We ran DFT (r2SCAN) on MgBe2(PO4)2 [P21/c] and found that its cell volume per atom is 10 Å³ per atom.

We ran r2SCAN+U on a (3 1 1)-oriented surface of Hf₂TiO₆ [Pbcn, No. 60] and found that its surface formation energy is 1.3 J m-2.

We ran DFT (r2SCAN) on Lu₂Hf₃ [Cmme, No. 67] (remark: the magnetic order is undecided) and found that its highest magnetic moment on any atom is 0.07 μB, its volume magnetization μ0M is 0.03 T, its magnitude of the spin polarization at the Fermi level is 4 % and its energy change from FM to the most stable non-FM ordering is 2 meV per magnetic atom.

When Ni6TeO8 [Fm-3m] is calculated with r2SCAN+U, the highest magnetic moment on any atom is 1.68 μB, the volume magnetization μ0M is 0.00 T and the energy change from FM to the most stable non-FM ordering is -96 meV per magnetic atom.

When Y₃Si₂ [P6₃mc, No. 186] is calculated with DFT (r2SCAN), the formation energy per atom is -0.8 eV atom⁻¹.

We ran r2SCAN+rVV10 on lithium bichromate [C2/c, No. 15] and found that its shear modulus is 21 GPa and its modulus of elasticity is 54 GPa.

As measured, BaO2 (I4/mmm) has a volume of 16.33 Å³/atom (diffraction). We ran r2SCAN+rVV10 on barium dioxide [Pa3̄, No. 205] and found that its cell volume per atom is 19 Å³ per atom.

We ran r2SCAN+rVV10 on BiSb₇Te₁₂ [C2/m, No. 12] and found that its magnetic moment per atom is 0.0 μ_B/atom.